We ran DFT-PBE on Al3GaSr (F222, No. 22) and found that its cell volume per atom is 22.3 Å3/atom.
We ran GFN1-xTB (tight binding) on Al2PAs (R3m) and found that its cell volume per atom is 21.5 Å3/atom.
We ran DFT-PBE on HfZrSi4 (Pmma) (+1% biaxial strain in the (010) plane) and found that its cell volume per atom is 16.8 Å3/atom.
When ordered In0.5Al0.5As0.5Sb0.5 (P3m1, No. 156) (at 4 GPa) is calculated with DFT-PBEsol, the cell volume per atom is 26.8 Å3/atom.
We ran DFT-PBEsol on N3TiVZr (P3m1, No. 156) (+1.6% [1-100] uniaxial strain) and found that its cell volume per atom is 9.9 Å3/atom.
We ran MACE-MPA-0 (machine-learned potential) on Hf2Au3Ga3 (Amm2) (-1.6% uniaxial strain along [001]) and found that its cell volume per atom is 17.5 Å3/atom.
Measurements on O3PbZr (Amm2) find a volume of 14.36 Å³/atom (diffraction). We ran DFT (LDA) on O3PbZr (Amm2, No. 38) and found that its cell volume per atom is 14.1 Å3/atom.
When ordered Hf0.5Ti0.5S2 (I4_1/amd, No. 141) is calculated with DFT-PBEsol, the cell volume per atom is 21.6 Å3/atom.